PrIr3B2 (P6/mmm): calculated and measured properties

Volume
- calculated, DFT-PBEsol: 13.58 Å³/atom
- calculated, DFT-r2SCAN: 13.78 Å³/atom
- calculated, r2SCAN+rVV10: 13.62 Å³/atom
- measured: 13.60 Å³/atom (diffraction)